Computed values

formula & space group & method & volume per atom [A^3/atom] & experimental value \\
\hline
KN₃ (potassium azide) & C2/m & DFT-r2SCAN & 20.3 & KN3 (I4/mcm): volume = 16.62 Å³/atom (diffraction) \\
Pb₃As₂ & R3̄m & rev-vdW-DF2 & 29.3 & - \\